Li2Ti3NbO8 (space group R-3m) was studied in WC, where its electronic density of states near the Fermi level (within about 0.4 eV) equals 0.415 states/eV per atom.
ordered Ta0.5Nb0.5VO5 (space group Pm) ([010]–[100] shear strain: +3.38%) was studied in r2SCAN meta-GGA, where its hole effective mass mh* harmonically averaged over directions equals 2.639 m_e.
Within DFT-LDA, MgCd2SnO4 (space group P3m1) is found to have a volume of 15.3 Å^3/atom.
HfGeSi4N8 (space group Pm) was studied in DFT (PBEsol), where its frequency of the lowest Γ-point optical mode (negative values denote imaginary frequencies) equals 67.67 cm-1, its average high-frequency dielectric constant equals 4.996 and its direction-averaged n(0) equals 2.235.
Within DFT (PBEsol), LaHF (space group F-43m) (at 12 gigapascals) (remark: without LO-TO splitting) is found to have an ω_max(Γ) of 1013 cm-1.
Within DFT (PBEsol), Sc2GaAlO6 (space group R3) (at 2.5 GPa) is found to have a computed bandgap energy of 4.87 eV.
Within rev-vdW-DF2, NbMoSe2S2 (space group P-6m2) (remark: doubtful: it includes the strain energy of another functional's geometry) is found to have a formation energy per atom of -0.89 eV/atom.
Within DFT-LDA, In2GaP3 (space group Cm) is found to have a hole effective mass mh* harmonically averaged over directions of 0.149 m_e.
K2NaAsCl6 (space group Fm-3m) (at 4 gigapascals) was studied in GW (G0W0 from PBE), where its computed bandgap energy equals 4.85 eV.
Within PBE+D3, Na6CSe (space group Pmmm) (fixed Na6CS cell) is found to have an electronic density of states near the Fermi level (within about 0.2 eV) of 0.284 states/eV per atom.
Within PBE+U, sidorenkite (Na3MnCPO7) is found to have a net magnetic moment μ of 0.38 μB/atom.
Within LDA (VWN), NbW (space group R-3m) is found to have an electronic density of states near the Fermi level (within about 0.2 eV) of 1.191 states/eV per atom and a ⟨vF⟩ of 4.871 10⁵ m/s.
Within DFT (PBEsol), rhombohedral BiFeO3 (space group R3c) (-0.75% biaxial strain in the (0001) plane) is found to have a cell length a of 5.503 Å, a lattice parameter c of 13.73 Å, a crystallographic density Dx of 8.658 g/cm^3, a mean nearest-neighbor separation of 2.006 Å, a shortest Bi–X distance (X in the first shell) of 2.310 Å and a maximum first-shell bond length around bismuth of 2.424 Å. When unstrained BiFeO3 (rhombohedral R3c) is measured, the density is 8.33 g/cm³ (powder, X-ray density, XRD Rietveld). When unstrained BiFeO3 (rhombohedrally distorted perovskite, R3c) is measured, a = 5.579, c = 13.869 Å (hexagonal setting, X-ray diffraction).
Within DFT (PBE), Ni3Cu3Sn2 (space group Pmm2) (at 6 gigapascals) is found to have a computed bandgap energy of 0.00 eV.
LiAgH2 (space group R-3m) was studied in DFT (PBEsol), where its elastic constant C13 equals 16.78 GPa, its elastic constant C33 equals 104.3 GPa, its elastic constant C44 equals 11.24 GPa, its Poisson's ratio (Voigt–Reuss–Hill average) equals 0.290, its longitudinal sound velocity vl (polycrystalline) equals 3.721 km/s and its isotropic aggregate VS equals 2.024 km/s.
Within SevenNet-l3i5 (machine-learned potential), Ba3HfNb2O9 (space group P4/mmm) (remark: without LO-TO splitting) is found to have an ω_max(Γ) of 622 cm-1.
BaNi2PAs (space group P4mm) (no spin) was studied in WC (remark: doubtful), where its electronic density of states near the Fermi level (within about 0.4 eV) equals 0.712 states/eV per atom.
Within PET-OMat-S (machine-learned potential), TiCoCuAg (space group P4mm) is found to have a Hill shear modulus of 35.61 GPa, a Hill-averaged Young's modulus of 97.59 GPa, an elastic constant C11 of 154.2 GPa, an elastic constant C12 of 131.9 GPa, an elastic constant C13 of 112.2 GPa and an elastic constant C33 of 128.6 GPa.
Within PBE+D3(BJ), ordered MoSSe0.5Te0.5 (space group P3m1) (-2% strain applied along the [0001] axis) is found to have a frequency of the lowest Γ-point optical mode (negative values denote imaginary frequencies) of 38.91 cm-1.
Ag2Cd (space group P63/mmc) was studied in DFT (PBE), where its computed bandgap energy equals 0.00 eV.
Within PET-OMat-S (machine-learned potential), RuIr3Sn4 (space group R3) is found to have a frequency of the lowest Γ-point optical mode (negative values denote imaginary frequencies) of 70.21 cm-1.
Within DFT (PBE), a two-dimensional crystal of W2MoS6 is found to have an ionization potential of 5.77 eV.
Within HSE06@PBE, ordered Si0.5Ge0.5O2 (space group P1) (P1-type order, 62% pairs of dissimilar atoms) is found to have a computed bandgap energy of 6.16 eV.
CoAgTe4 (space group P2/m) (+1.5% (001) biaxial strain) was studied in rev-vdW-DF2, where its volume equals 25.3 Å^3/atom.
Within PBE+D3(BJ), WHfS2Se2 (space group Pm) (fixed WMoS2Se2 cell) is found to have an electronic density of states near the Fermi level (within about 0.4 eV) of 0.577 states/eV per atom.
Within r2SCAN meta-GGA, ordered Sn0.25Ge0.25Si0.5O2 (space group C2) (+1.6% strain applied along the [100] axis) is found to have a hole effective mass mh* harmonically averaged over directions of 3.386 m_e.
La2Au4AgAl (space group R-3m) was studied in MACE-MPA-0 (machine-learned potential), where its volume equals 22.9 Å^3/atom.
RbPbI2Br (space group P4/mmm) was studied in DFT (PBE) (remark: doubtful: it includes the strain energy of another functional's geometry), where its relative energy E_rel (reference: Pmmm structure) equals -12.44 meV atom⁻¹.
ordered InCl0.25Br0.75 (space group Cmmm) was studied in DFT (PBE), where its formation energy per atom equals -0.72 eV/atom.
Within DFT (PBE), NiAs-type titanium(II) telluride (remark: doubtful) is found to have a ⟨vF⟩ of 2.017 10⁵ m/s.
Within DFT (PBEsol), Fe3Pd (space group P-6m2) (remark: doubtful) is found to have an electronic density of states near the Fermi level (within about 0.2 eV) of 1.300 states/eV per atom, a ⟨vF⟩ of 2.403 10⁵ m/s, a spin polarization around the Fermi energy of 8.92 % and a largest single-site spin moment (m_max) of 2.157 Bohr magnetons.
CoCu (space group P-6m2) (+0.8% uniaxial strain along [11-20]) was studied in MEAM (force field), where its volume equals 11.6 Å^3/atom.